Simulation summary

We ran HSE06@PBE on a sheet of 4H-SnS2 in P63mc (2 layers) and found that its computed direct band gap is 2.450 eV. When bulk SnS2 (CdI2 type, P-3m1) is measured, the smallest direct gap is 2.88 eV (single crystal, forbidden direct transitions, optical absorption).
We ran PBE0@PBE on the (100) surface of LaSi2NbO8 in I-4m2 (10.4 Å film) and found that its computed direct band gap is 5.085 eV.
When CdHg2Zn2Te5 in Imm2, No. 44 is calculated with PBEsol (remark: doubtful: the gap is so narrow that the bands may be crossed or inverted), the computed direct band gap is 0.101 eV.
We ran HSEsol on the (0001) face of ecandrewsite (ZnTiO3) (4.6 Å thick film) and found that its computed direct band gap is 4.853 eV. As measured, bulk ZnTiO3 (R-3) has a band gap of 3.1 eV.
When the (010) surface of In6P3Sb2As in Cm (19.5 Å film) is calculated with PW91, the computed direct band gap is 0.379 eV.
We ran PBE0@PBE on a nanosheet of In2SeS in C2/m, No. 12 (layer count 1) and found that its computed direct band gap is 3.282 eV.
We ran HSE06@PBE on the (10-10) NaLaTe2 surface in R-3m, No. 166 (4.0 Å thick film) and found that its computed direct band gap is 1.904 eV.
We ran PBEsol on the (110) ZrNF surface in F-43m, No. 216 (5.5 Å thick film) and found that its computed direct band gap is 2.633 eV.
When the (110) surface of zinc-blende InSb in F-43m (9.2 Å film) is calculated with PBE, the computed direct band gap is 0.757 eV. When bulk InSb (cubic, F-43m) is measured, the band gap is 0.18 eV (300 K).
We ran HSE06@PBE on a nanosheet of WSTe in P-3m1, No. 164 (layer count 1) and found that its computed direct band gap is 2.279 eV.
We ran HSE06@PBE on the (100) surface of In2AlAs3 in I-4m2 (6.4 Å film) and found that its computed direct band gap is 1.417 eV.
We ran PBE on the (010) CdHgZnTe3 surface in Imm2, No. 44 (4.6 Å thick film) and found that its computed direct band gap is 1.533 eV.
When ZrSe2 in P21/c, No. 14 is calculated with PBEsol, the computed direct band gap is 0.531 eV. Measurements on ZrSe2 (P-3m1) find a smallest direct gap of 1.61 eV.
We ran HSE06@PBE on cubic SrF2 in Fm-3m and found that its computed direct band gap is 9.174 eV.
When the (100) surface of InGaAl2N4 in I-4 (9.2 Å film) is calculated with HSE06@PBE, the computed direct band gap is 1.434 eV.
When GeZrO4 in Cmmm, No. 65 is calculated with HSE06@PBE, the computed direct band gap is 3.105 eV.